{"compound": "ordered In0.5Ga0.5P", "space_group": "P3m1", "system": "neutral In monovacancy, 36-atom host supercell, chemical potentials taken from the elemental phases", "method": "PBEsol", "remark": "doubtful", "ΔE_f [eV]": 3.5}
{"compound": "SrCaH4", "space_group": "Pmc21", "method": "PBEsol", "remark": "without LO-TO splitting", "highest phonon wavenumber at q = 0 (without LO–TO splitting) [cm-1]": 1103}
{"compound": "InBP2", "space_group": "R3m", "system": "(11-20) surface plane, 7.3 Å slab", "method": "r2SCAN", "electron affinity (EA) [eV]": 4.4}
{"compound": "dibismuth tritelluride", "space_group": "R-3m", "system": "sheet, 3 layers thick", "method": "PBE", "computed energy band gap [eV]": 0.5, "observed": "Bi2Te3 (R-3m): band gap = 0.1 eV (film, 2 layers, Scanning tunnelling spectroscopy)"}
{"compound": "TiVSi4", "space_group": "Amm2", "system": "(010) surface plane, 5.2 Å slab", "method": "r2SCAN", "DOS within ~0.2 eV of E_F [states/eV per atom]": 0.664}
{"compound": "caesium peroxide", "space_group": "Immm", "system": "N at the O position, on 1 of 16 sublattice sites", "method": "r2SCAN", "total spin magnetic moment of the cell [Bohr magnetons]": 1, "highest spin moment of any atom [Bohr magnetons]": 0.488}
{"compound": "IrCu5Al6", "space_group": "Pmmm", "system": "Au at the Cu position (next to 8 Al, 5 Cu and 1 Ir), on 1 of 10 sublattice sites", "method": "PBE", "DOS within ~0.4 eV of E_F [states/eV per atom]": 0.234}
{"compound": "plumbous fluoride", "space_group": "R-3m", "system": "(111) biaxial strain, ε_∥ = -3%", "method": "HSE06", "computed largest E_g near the Fermi energy [eV]": 5.706, "computed gap between the highest occupied and lowest unoccupied levels [eV]": 5.706, "observed": "unstrained PbF2 (CaF2 type, Fm-3m): band gap = 5.0 eV (approximate)"}